Computed values

The (11-20) surface of rhombohedral Bi (R-3m) (13.6 Å film) was studied in optB86b-vdW (remark: doubtful: it includes the strain energy of another functional's geometry), where its E_surf equals 0.58 J/m^2. Experiment gives Bi (phase not stated) a mean surface energy of 0.55 J/m² (523 K).
The (010) surface plane of WIrO4 (Cmmm) (13.5 Å thick) was studied in PBE, where its mean NN distance equals 1.975 Å, its film thickness (nucleus to nucleus) equals 12.64 Å and its smallest interatomic separation equals 1.921 Å.
Within PBE+D3(BJ), a neutral In-on-Tl antisite (In_{Tl}) (site 2 of 2) in TlInN2 (P3m1) (32-atom host supercell, chemical potentials taken from the elemental phases) (remark: doubtful: it includes the strain energy of another functional's geometry) is found to have an E_f of -1.77 eV.
Within PBE, the (100) surface plane of TaW (P2/m) (3.8 Å thick) is found to have a WF of 3.99 eV.
The (001) surface of NiWO4 (P2/c) (7.4 Å film) was studied in LAK, where its calculated electronic band gap equals 1.86 eV. As measured, NiWO4 (P2/c) has an optical gap of 3.0 eV (from a Tauc plot that assumes an indirect gap, at room temperature, by optical absorption, on a platelet of compacted powder).
Within PBE, the (001) surface plane of Sc2AlN3 (Immm) (18.5 Å thick) is found to have a mean NN distance of 2.109 Å, a film thickness (nucleus to nucleus) of 16.71 Å and a smallest interatomic separation of 1.975 Å.
A Pb substitutional on Li (Pb_{Li}) in ilmenite-type LN (1/8 substitution) was studied in HSE06@PBE, where its calculated maximum bandgap in the neighbourhood of the Fermi energy equals 3.326 eV, its calculated energy gap between occupied and unoccupied states equals 0.914 eV, its cell spin magnetic moment equals 0.998 μB and its largest single-site spin moment (m_max) equals 0.353 μB. When undoped LiNbO3 (R3c) is measured, the optical gap is 3.85 eV (single crystal, congruent composition, absorption edge at 322 nm).
A Te substitutional on S (Te_{S}) (site 2 of 4) in InGa3S4 (P3m1) (1/16 substitution) was studied in r²SCAN+rVV10 (remark: doubtful: it includes the strain energy of another functional's geometry), where its energy of substitution equals 1.04 eV.
Within PBEsol, the (11-20) surface plane of wurtzite gallium(III) phosphide (P6_3mc) (7.7 Å thick) is found to have an E_surf of 0.77 J/m^2. As measured, GaP (zinc-blende, F-43m) has a surface energy of 1.9 J/m² ((110) face).
A N substitutional on O (N_{O}) in cuprite copper(I) oxide (12.5% N substitution) was studied in r2SCAN, where its cell parameter a equals 4.251 Å, its mean distance between the dopant and its 4 nearest neighbours equals 1.804 Å and its per-atom volume change ΔV/V_0 equals -0.409 %.
The (010) surface of ScMnNi2P2 (Pmc21) (6.9 Å film) was studied in PBEsol, where its mean NN distance equals 2.315 Å, its film thickness (nucleus to nucleus) equals 5.754 Å and its smallest interatomic separation equals 2.176 Å.
Within MACE-MPA-0+D3(BJ) (machine-learned potential), HfZr3O8 (I-42m) is found to have a highest Gamma-point phonon wavenumber of the calculated cell of 684.9 cm⁻¹ and a mixing enthalpy with respect to P42/nmc ZrO2 and P42/nmc HfO2 of 0.572 meV per atom.
Within r2SCAN, a P substitutional on Ge (P_{Ge}) (site 1 of 3) in Si4Ge3Sn (P3m1) (1/12 substitution) is found to have a cell parameter a of 3.988 Å, a cell length c of 13.07 Å, a mean distance between the dopant and its 4 nearest neighbours of 2.400 Å and a per-atom volume change ΔV/V_0 of -0.710 %.
Within PBEsol, a Cl substitutional on N (Cl_{N}) (next to 6 Mo) in WMo3N4 (P-6m2) (1/16 substitution) (remark: doubtful: it includes the strain energy of another functional's geometry) is found to have an energy of substitution of 4.80 eV.
A two-dimensional (2D) nanosheet of indium(I) bromide was studied in HSE06@PBE, where its conduction band minimum below the vacuum level equals 2.44 eV.
Within rev-vdW-DF2, a two-dimensional (2D) nanosheet of thallous oxide (R-3m) (number of layers: 2) is found to have a CBM effective mass of 0.12 mₑ.
Within PBEsol, GeSi14C (P3m1) is found to have a cell parameter a of 3.754 Å and a cell length c of 24.94 Å.
Within rVV10, GeSb2SeTe3 (R3m) is found to have a calculated electronic band gap of 0.33 eV.
Be2Zn6S6TeSe (Pm) was studied in HSE06 (remark: doubtful: it includes the strain energy of another functional's geometry), where its mixing enthalpy with respect to R3m BeZn3S3Se and R3m BeZn3S3Te equals 2.932 meV per atom.
ScAl2B5N8 (Cm) was studied in HSE06, where its calculated electronic band gap equals 3.72 eV.
Within PET-MAD-S 1.6 (machine-learned potential), Ru2Ir2CuAl3 (I-4m2) is found to have a formation enthalpy of -0.60 eV atom⁻¹.
Within rSCAN, the (11-20) surface plane of Al2AsP (P3m1) (9.8 Å thick) (remark: doubtful: it includes the strain energy of another functional's geometry) is found to have an E_surf of 0.83 J/m^2.
Within PBE+D3(BJ), Au2WS4 (P-42m) is found to have a compression modulus of 30 GPa.
The (110) surface plane of NaCl-type sodium hydride (3.4 Å thick) was studied in revPBE, where its conduction band minimum below the vacuum level equals 1.24 eV.